Crystal, Space group, Case, Theory, Remark, Result, experimental value
ordered SnSe0.5Te1.5, "P3m1, No. 156", -, rev-vdW-DF2, -, ΔH_f -0.08 eV per atom, -
Ag2GeO3, Cmc21, -, MACE-MPA-0 (machine-learned potential), without LO-TO splitting, highest optical phonon frequency at Γ 706 cm^-1, -
InAl4Sb5, R3m, -, PBEsol, doubtful: two programs disagree under PBEsol, effective mass of electrons 0.16 m₀, -
ordered GeS0.25Se0.75, "Pm, No. 6", +1.2% uniaxial strain along [100], rVV10, -, cell volume per atom 24.5 A^3/atom, -
orthorhombic perovskite BaTiO3, -, -0.8% biaxial strain in the (001) plane, PBE0, -, theoretical minimum direct band gap 4.640 eV, "unstrained BaTiO3 (P4mm): smallest direct gap 3.05 eV (298 K, optical absorption)"
Al2 Nb1 Ru4 Ti1, "P4/mmm, No. 123", -1% biaxial strain in the (001) plane, WC, -, D(E) averaged from about 0.2 eV below to about 0.2 eV above E_F 0.612 states/eV per atom, -
Al4 Nb1 Sb4 Sc2 V1, "C222, No. 21", +1.6% biaxial strain in the (010) plane, PBEsol, -, D(E) averaged from about 0.4 eV below to about 0.4 eV above E_F 0.549 states/eV per atom; strain energy 6.003 meV/atom; mean biaxial stress (tension positive) 3.122 GPa, -
ordered Ta1.5Nb0.5O5, "Pm, No. 6", -, PBE0@PBE, -, theoretical minimum direct band gap 5.024 eV, -
TiGeO4, P-421m, -, PBEsol, -, cell volume per atom 10.0 A^3/atom, -
As1 In3 N1 Sb1, "P3m1, No. 156", at 1.5 GPa, revPBE+D3(BJ), -, D(E) averaged from about 0.4 eV below to about 0.4 eV above E_F 0.142 states/eV per atom, -
Cd1 Se2 Sn1, "P4/mmm, No. 123", -, r2SCAN, -, cell volume per atom 25.0 A^3/atom, -
Ba4 O12 Sn3 Zr1, "Im-3m, No. 229", -, SevenNet-0 (machine-learned potential), -, cell volume per atom 14.9 A^3/atom, -
α-Fe2O3, "R-3c, No. 167", no spin, WC, doubtful: it includes the strain energy of another functional's geometry, energy difference E − E(FM start) -419.5 meV per Fe atom, -
Hg1 Pb1 Se1 Te1, "P3m1, No. 156", -, LDA, doubtful: the gap is so narrow that the bands may be crossed or inverted, theoretical minimum direct band gap 0.364 eV, -
CuZn2O3, P63mc, -, PBE+D3(BJ), doubtful: it includes the strain energy of another functional's geometry, ΔH_f -1.04 eV per atom, -
In6 S3 Se2 Te1, "Cm, No. 8", -, HSE06@PBE, -, theoretical bandgap energy 0.99 eV, -
ordered Na0.5Li0.5S, "P63/mmc, No. 194", -, PET-OMAD-S (machine-learned potential), without LO-TO splitting, highest optical phonon frequency at Γ 468 cm^-1, -
ferruccite (NaBF4), Cmcm, -, r2SCAN, -, lowest optical-branch frequency at the BZ center (negative for an imaginary mode) 40.54 cm^-1; mean electronic dielectric constant ε_∞ 1.757; long-wavelength refractive index n_∞ averaged over polarisation directions 1.325, "refractive index 1.3068 (at 589 nm, greatest principal value, optical mineralogy)"
ordered Sn0.5Si0.125Ge0.375, "P3m1, No. 156", +2.4% shear strain between [0001] and [11-20], PBE, -, D(E) averaged from about 0.2 eV below to about 0.2 eV above E_F 0.037 states/eV per atom; strain energy 1.378 meV/atom; shear stress τ 0.629 GPa, -
trigonal Se, "P3221, No. 154", +2% biaxial strain in the (0001) plane, PBE+D3(BJ), -, cell volume per atom 25.2 A^3/atom, unstrained Se (P3221): volume 27.10 Å³/atom (diffraction)
I6 Pb1 Sr1 Tl2, "C2/m, No. 12", -4.5% biaxial strain in the (001) plane, PBEsol, -, cell volume per atom 38.6 A^3/atom, -
Al5 C6 Zr1, "C2/m, No. 12", -, r2SCAN, -, ΔH_f 0.23 eV per atom, -
beta-GaSe, "P63/mmc, No. 194", -, HSE06, -, theoretical bandgap energy 1.71 eV, band gap 2.0 eV
B1 Ca1 Fe1 O4, "Ccc2, No. 37", -, r2SCAN, -, net spin moment 0.00 μ_B/atom, -